DFT results

cubic Cs2KAmBr6 (Fm-3m) was studied in HSE, where its theoretical direct band gap equals 2.79 eV.
Within r2SCAN+U, manganese titanate-II is found to have a maximum spin moment within an atomic sphere of 4.16 Bohr magnetons, a mean spin-splitting energy over the uppermost 1 eV of the occupied bands of 0.015 eV, an average spin splitting in the lowest 1 eV of unoccupied states of 0.014 eV and an energy difference E_non-AM − E_AM between the most stable non-altermagnetic and altermagnetic orders of 1.1 meV per magnetic atom. Experiment gives MnTiO3 (R3c) an ordered moment of 3.9 μB (for Mn, at 2 K, by neutron diffraction).